When CsSnTlCl6 (P312, trigonal) is calculated with PET-MAD-S 1.6+D3(BJ) (machine-learned potential), the elastic constant C11 is 17.11 GPa, the elastic constant C12 is 24.38 GPa, the elastic constant C13 is 11.11 GPa, the elastic constant C33 is 10.58 GPa and the elastic constant C44 is 6.79 GPa.
We ran LDA on CaSn2Se3 (Immm, orthorhombic) (sheared by +0.75% between the [001] and [010] axes) (remark: without LO-TO splitting) and found that its highest zone-center phonon is 198 cm⁻¹.
When MgAl2Se4 (I-42m, tetragonal) ((001) plane strained biaxially by +3%) is calculated with PBEsol (remark: without LO-TO splitting), the highest zone-center phonon is 390 cm⁻¹.
We ran MACE-MPA-0 (machine-learned potential) on LaSc3Se4O4 (C2, monoclinic) and found that its shear modulus (Hill average) is 38.27 GPa, its Young's modulus (Hill average) is 101.5 GPa, its highest zone-centre vibration of the computed cell is 512.1 cm⁻¹, its Poisson's ratio (Hill average) is 0.326, its longitudinal speed of sound in a polycrystal is 5.276 km/s and its transverse speed of sound in a polycrystal is 2.683 km/s.
We ran PBEsol on Mg3Te2S (Cc, monoclinic) and found that its bulk modulus is 42 GPa.
When VPd2Au (P4/mmm, tetragonal) ([100] axis strained uniaxially by -1.5%) is calculated with SevenNet-0 (machine-learned potential) (remark: without LO-TO splitting), the highest zone-center phonon is 229 cm⁻¹.
When Ca6SnPbNF (F-43m) is calculated with PBEsol, the volume is 23.0 Å³ per atom.
When Pb3ZnS3Te (R3m) is calculated with BLYP (remark: doubtful: it relaxed to a cell whose proportions differ from the given one's by over 8%), the shear modulus (Hill average) is 5.53 GPa, the Young's modulus (Hill average) is 14.99 GPa, the elastic constant C11 is 44.40 GPa, the elastic constant C12 is 34.90 GPa and the elastic constant C13 is 11.05 GPa.
We ran PBEsol on LaRuRh2B (P4/mmm, tetragonal) (keeping the ScRuRh2B lattice) and found that its phonon-limited resistivity at 300 K is 12.7 μΩ cm.
We ran r²SCAN+D3(BJ) on HgGaSSe (R3m, rhombohedral) and found that its volume is 23.8 Å³ per atom.
When Gd2MnNi2 (Immm, orthorhombic) is calculated with HSE06 (remark: doubtful: it relaxed to a cell whose proportions differ from the given one's by over 8%), the theoretical band gap is 0.00 eV.
When SnPtSe4 (P2/m, monoclinic) is calculated with r2SCAN, the density of states within about 0.2 eV of the Fermi level is 0.325 states/eV per atom.
We ran r2SCAN on Fr2NbSeCl5 (I4mm, tetragonal) ([001] axis strained uniaxially by +1.5%) and found that its volume is 33.8 Å³ per atom.
When sodium zirconate (Na2ZrO3) (Cmmm, orthorhombic) is calculated with LDA, the theoretical band gap is 3.17 eV.
We ran HSE06 on TiTa2Mn3 (P4/mmm, tetragonal) and found that its theoretical band gap is 0.00 eV.
When SrCa2Ag (P4mm, tetragonal) is calculated with PET-OMat-S (machine-learned potential), the lowest optical phonon at the zone centre (negative if imaginary) is 66.89 cm⁻¹.
We ran HSE06 on Ga4AsSb3 (I-42m) and found that its theoretical smallest direct gap is 0.650 eV. Measurements on GaAs0.25Sb0.75 (alloy, F-43m) find a band gap of 0.68 eV (polycrystal, 300 K, optical).
When Hg2GeTe4 (I-42m) is calculated with MACE-MPA-0 (machine-learned potential) (remark: without LO-TO splitting), the highest zone-center phonon is 192 cm⁻¹.
We ran TM on CsTl2I3 (P-3m1, trigonal) and found that its theoretical smallest direct gap is 2.600 eV.
We ran rVV10 on tin selenide (SnSe) (Fmm2, orthorhombic) (under an applied pressure of 3 GPa) and found that its lattice constant a is 5.981 Å, its lattice constant b is 12.36 Å, its lattice constant c is 5.981 Å, its density is 5.938 g/cm³, its mean distance to the nearest neighbour is 2.774 Å and its shortest distance from Se to its first shell of neighbours is 2.774 Å. Measurements on SnSe (orthorhombic, Pnma) at ambient pressure find a density of 6.18 g/cm³.
When wurtzite cadmium sulfide (under uniaxial strain of -2.25% in the [1-100] direction, other dimensions fixed) is calculated with PET-OMAD-S (machine-learned potential) (remark: without LO-TO splitting), the highest zone-center phonon is 305 cm⁻¹. Experiment gives CdS (F-43m) a highest zone-centre phonon of 246 cm⁻¹ (film, 4.1 nm, 100 K, in situ resonant Raman).
When BaMg2O3 (Immm, orthorhombic) (under an applied pressure of 8 GPa) is calculated with PBEsol (remark: without LO-TO splitting), the highest zone-center phonon is 582 cm⁻¹.
When Co2Zn2Ge (P-3m1, trigonal) is calculated with HSE06 (remark: without LO-TO splitting), the highest zone-center phonon is 289 cm⁻¹.
When Ag2HfSeTe2 (Cmc21) is calculated with PBEsol, the formation energy is -0.45 eV per atom.